DFT results

According to PET-MAD-S 1.6 (machine-learned potential), Sn9Si2C (space group P3m1) (-0.8% [1-100] uniaxial strain) has a volume of 29.2 Å³/atom.
According to SCAN, CaCdOS (space group P6_3mc) (+0.5% [0001] uniaxial strain) has a volume of 19.5 Å³/atom.
At the optB86b-vdW level, InAl4N2As3 (space group I-4m2) shows a volume of 17.9 Å³/atom.
At the GFN1-xTB (tight binding) level, Ag5FCl4 (space group I4/mmm) shows a volume of 21.9 Å³/atom.
At the r2SCAN level, AgCu2AsTe4 (space group I-42m) shows a volume of 28.0 Å³/atom.
At the r2SCAN level, NdCo2Cd (space group Pmma) (remark: doubtful) shows a volume of 18.9 Å³/atom.
According to Stillinger-Weber (force field), cadmium monosulfide (space group P3m1) has a volume of 24.8 Å³/atom. Measurements on CdS (F-43m) find a volume of 24.81 Å³/atom (diffraction).
According to r2SCAN, HfTi2MoC2N2 (space group P1) has a volume of 10.5 Å³/atom.
At the SCAN+rVV10 level, AuZn3 (space group Pmm2) shows a volume of 14.4 Å³/atom. Experimentally, AuZn3 (Pm-3n) has a volume of 15.43 Å³/atom (diffraction).
At the PET-OMAD-S (machine-learned potential) level, MgCd6S3Se4 (space group R3m) shows a volume of 20.9 Å³/atom.
According to vdW-DF, ZrFe2Ge (space group Fm-3m) has a volume of 14.1 Å³/atom.
At the LDA level, LaAu (space group P6_3/mmc) (remark: doubtful: it relaxed to a cell whose proportions differ from the given one's by over 8%) shows a volume of 28.2 Å³/atom.
According to BEEF-vdW, TiPtS2Se2 (space group P-3m1) ((11-20) in-plane biaxial strain of -1.5%) has a volume of 22.6 Å³/atom.
According to MS1, PdGa (space group Pm-3m) has a volume of 14.4 Å³/atom. Experiment gives PdGa (P213) a volume of 14.68 Å³/atom (295 K, diffraction).
At the r2SCAN level, ZrTiC (space group R3m) shows a volume of 15.5 Å³/atom.
According to MACE-MPA-0 (machine-learned potential), Ti3MoCo2Si2Ge (space group Pm) has a volume of 13.9 Å³/atom.
At the HSE06 level, NaGeBiTe3 (space group P3m1) (+1% [0001] uniaxial strain) shows a volume of 31.0 Å³/atom.
According to PBEsol, SrPtGa2Si (space group I4mm) (at a pressure of 10 GPa) has a volume of 17.7 Å³/atom.
According to PBEsol, Pd3Al (space group Pm-3m) has a volume of 14.3 Å³/atom.
At the optB86b-vdW level, SnMoS4 (space group Cm) shows a volume of 20.1 Å³/atom.
At the HSE06 level, Zr4HfAlN6 (space group C2/m) (+1% biaxial strain in the (001) plane) shows a volume of 12.9 Å³/atom.
At the r2SCAN level, MoCo3NiSi7 (space group Pmm2) shows a volume of 13.0 Å³/atom.
At the SevenNet-l3i5 (machine-learned potential) level, zinc orthosilicate phase II shows a volume of 11.8 Å³/atom. In experiments on Zn2SiO4 (R-3), the volume is 12.52 Å³/atom (diffraction).
At the r2SCAN level, GeSi12C (space group R3m) ((0001) in-plane biaxial strain of +0.5%) shows a volume of 19.1 Å³/atom.
According to PET-OMAD-S (machine-learned potential), Ti2CoNiSi2 (space group R3m) ((0001) in-plane biaxial strain of +2%) has a volume of 14.5 Å³/atom.
According to r2SCAN, WAl2Mo2C5 (space group R3m) has a volume of 10.1 Å³/atom.
According to PET-OMat-S (machine-learned potential), Ru8Ge (space group I4/mmm) has a volume of 14.0 Å³/atom.
At the OFR2 level, D022-type trinickel aluminide shows a volume of 10.9 Å³/atom.
According to PBEsol, Au2SO3 (space group P2_1/c) has a volume of 16.5 Å³/atom.
According to PET-MAD-S 1.6 (machine-learned potential), La3Ni2S6 (space group I4/mmm) has a volume of 21.8 Å³/atom.
At the MS-PBEl level, ordered LaPd2Ga0.5Al1.5 (space group P-4m2) (-1.2% [001] uniaxial strain) shows a volume of 19.6 Å³/atom.
At the PET-OMAD-S (machine-learned potential) level, AuZn2Ge (space group P4/mmm) shows a volume of 15.9 Å³/atom.